In2ScYN4 (Pmmm), +3% uniaxial strain along [001], other dimensions held
functional: DFT-PBEsol
strain energy Es: 11.28 meV atom⁻¹
σ (uniaxial, tension positive): 9.526 GPa

cuprous aluminate (CuAlO2) (R3m), at 4.5 GPa
functional: SevenNet-0 (machine-learned potential)
cell volume per atom: 9.6 Å^3/atom
measured: CuAlO2 (R-3m) at ambient pressure: volume = 10.04 Å³/atom (diffraction)